AlFe (space group Imma), +1% biaxial strain parallel to (001) by PBEsol → computed band gap E<sub>g</sub> 0.00 eV [lab value: unstrained AlFe (Pm-3m): band gap = 0 eV (metallic, no gap)]
SnTiO<sub>4</sub> (space group Cmmm), lattice fixed to that of HfSnO<sub>4</sub> by DD-RSH-CAM → computed band gap E<sub>g</sub> 3.96 eV
CdMgZnSSe2 (space group Cc), +1.5% uniaxial strain along [010], other dimensions held by HSE06 → computed band gap E<sub>g</sub> 2.59 eV
Li<sub>2</sub>Rb<sub>2</sub>SeTe (space group P4mm), lattice fixed to that of K<sub>2</sub>Li<sub>2</sub>SeTe by PBEsol → computed band gap E<sub>g</sub> 2.48 eV
Li<sub>2</sub>CaAs<sub>2</sub> (space group P-3m1) by MS2 → computed band gap E<sub>g</sub> 0.00 eV
Ni<sub>2</sub>Pt<sub>2</sub>Mn (space group C2/m) by LDA (remark: not the ground state) → computed band gap E<sub>g</sub> 0.00 eV
AuPdPt<sub>10</sub> (space group C2/m) by r2SCAN → computed band gap E<sub>g</sub> 0.00 eV
InGa3S4Te2 (space group P1) by HSE06 → computed band gap E<sub>g</sub> 2.47 eV